Calculated properties

[GGA-PBE] α-NaOH (Cmcm): average volume per atom = 11 A^3/atom; vs measured: NaOH (P21/m): volume 10.98 Å³/atom (diffraction)
[GGA-PBEsol] monoclinic Sn₂Ge₃Te₅ (No. 12): calculated E_g (direct) = 0.162 eV
[GGA-PBE] B2 ruthenium aluminide, +2.4% biaxial strain in the (001) plane, other dimensions held (remark: without LO-TO splitting): highest Γ-point phonon frequency = 279 cm-1
[LDA] monoclinic NbW₂MoSi₈ (No. 10), +1% biaxial strain in the (010) plane: first-shell Mo bond distance (max.) = 2.653 angstrom, strain perpendicular to the (010) plane = -0.745 %
[GGA-PBEsol] alpha-PbO2-type tin dioxide: average volume per atom = 12 A^3/atom; vs measured: SnO2 (P42/mnm): volume 11.92 Å³/atom (diffraction)
[GGA-PBEsol] orthorhombic Sc₄HfZrO₁₀ (No. 38), -1% biaxial strain in the (001) plane: average volume per atom = 13 A^3/atom
[GGA-PBEsol] trigonal Sc₄GaAlAs₆ (No. 156): calculated density = 3.855 g/cc, average nearest-neighbor distance ⟨d_NN⟩ = 2.543 angstrom, lattice constant a = 4.214 angstrom, lattice parameter c = 20.33 angstrom, avg. NN distance at the Sc site (4 neighbors) = 2.587 angstrom
[GGA-PBE] rhombohedral NbSi₄C₅ (No. 160): formation energy = -0.1 eV atom⁻¹
[rSCAN] rock-salt indium nitride (No. 225), -0.8% uniaxial strain along [001]: calculated E_g (direct) = 1.281 eV; vs measured: unstrained InN (wurtzite, P63mc): band gap 0.7 eV (298 K, approximate)
[GGA-PBEsol] yuanjiangite (AuSn), -2% uniaxial strain along [1-100]: density of states within about 0.2 eV of the Fermi energy = 0.325 states/eV per atom, mean Fermi velocity ⟨v_F⟩ = 11.29 10⁵ m/s, energy relative to the unstrained structure = 1.179 meV atom⁻¹, uniaxial stress (+ tensile, − compressive) = -0.828 GPa
[GGA-PBE] Cd3Mg5S8 (P3m1): orientationally averaged effective hole mass (harmonic average) = 0.606 m0
[GGA-PBE] trigonal indium(III) oxide (In₂O₃) (No. 164): average volume per atom = 13 A^3/atom; vs measured: In2O3 (R-3c): volume 12.61 Å³/atom (diffraction)
[PBE0] monoclinic Co₂GeSi (No. 4), +1.5% uniaxial strain along [100] (remark: doubtful: the step to a band edge, which was taken from another method's bands, may not hold here): calculated electronic band gap = 0.7 eV
[GGA-PBE] tetragonal Ba₂HfO₄ (No. 139): average volume per atom = 17 A^3/atom
[GLLB-SC] 8H-ZnS (P63mc), -1% biaxial strain in the (0001) plane: m_e* = 0.21 m0; vs measured: unstrained ZnS (hexagonal (C6v)): electron mass 0.28 m_e (single crystal)
[PET-OMat-S (machine-learned potential)] InScSTe₂, isolated sheet, +2% biaxial strain in its plane: lowest zone-center optical phonon frequency (negative if imaginary) = -29.33 cm-1
[PBE+D3(BJ)] monoclinic indium monoselenide (No. 12), +2.25% uniaxial strain along [010], other dimensions held: calculated electronic band gap = 0.6 eV; vs measured: unstrained InSe (ε and β): band gap 1.25 eV (298 K, direct, approximate)
[PET-OMat-S (machine-learned potential)] orthorhombic TiMoAl₄ (No. 22): lowest zone-center optical phonon frequency (negative if imaginary) = 19.88 cm-1
[r²SCAN] monoclinic MgSnGe₂Sb₄ (No. 8), +3% uniaxial strain along [010]: average volume per atom = 27 A^3/atom
[HSE06] TiWO5 (I4mm), at 9 GPa: calculated electronic band gap = 2.2 eV
[GGA-PBE] hexagonal Mg₅Co₉P₇ (No. 174), +2% uniaxial strain along [0001]: density of states within about 0.4 eV of the Fermi energy = 0.686 states/eV per atom, energy relative to the unstrained structure = 2.465 meV atom⁻¹, uniaxial stress (+ tensile, − compressive) = 2.827 GPa
[PBE+D3(BJ)] monoclinic Mn₅SbO₁₂ (No. 12), +1.2% biaxial strain in the (001) plane: average volume per atom = 11 A^3/atom
[LDA] B2NP (R3m): lattice constant a = 2.876 angstrom, lattice parameter c = 14.34 angstrom, calculated density = 3.231 g/cc, average nearest-neighbor distance ⟨d_NN⟩ = 1.673 angstrom, minimum first-shell distance around P = 1.836 angstrom, first-shell P bond distance (max.) = 1.950 angstrom
[GGA-PBEsol] Ca5As3H (P63/mcm): formation energy = -1.1 eV atom⁻¹
[GGA-PBEsol] trigonal In₃N₂Sb (No. 156): density of states within about 0.4 eV of the Fermi energy = 0.239 states/eV per atom
[MACE-MPA-0 (machine-learned potential)] tetragonal platinum difluoride (PtF₂) (No. 136) (remark: doubtful: it relaxed to a cell whose proportions differ from the given one's by over 8%): average volume per atom = 15 A^3/atom
[GGA-PBEsol] NiAgSi4 (P4/mmm), -1% biaxial strain in the (001) plane: density of states within about 0.2 eV of the Fermi energy = 0.374 states/eV per atom, energy relative to the unstrained structure = 1.336 meV atom⁻¹, mean biaxial stress (tension positive) = -1.145 GPa
[RPBE] orthorhombic VTi₃Si₈ (No. 25): calculated electronic band gap = 0.0 eV
[MACE-MPA-0 (machine-learned potential)] monoclinic MgZnSn₂O₆ (No. 8) (remark: without LO-TO splitting): highest Γ-point phonon frequency = 624 cm-1
[PET-MAD-S 1.6 (machine-learned potential)] Ti2HfCN2 (Imm2): formation energy = -1.7 eV atom⁻¹
[r²SCAN+rVV10] Sn4Ge7Si (P3m1), +0.8% biaxial strain in the (0001) plane: density of states within about 0.4 eV of the Fermi energy = 0.106 states/eV per atom
[GGA-PBE] orthorhombic NiPt₃Pd₂Au₂ (No. 42), +1.5% biaxial strain in the (010) plane: net spin moment = 0.2 μB/atom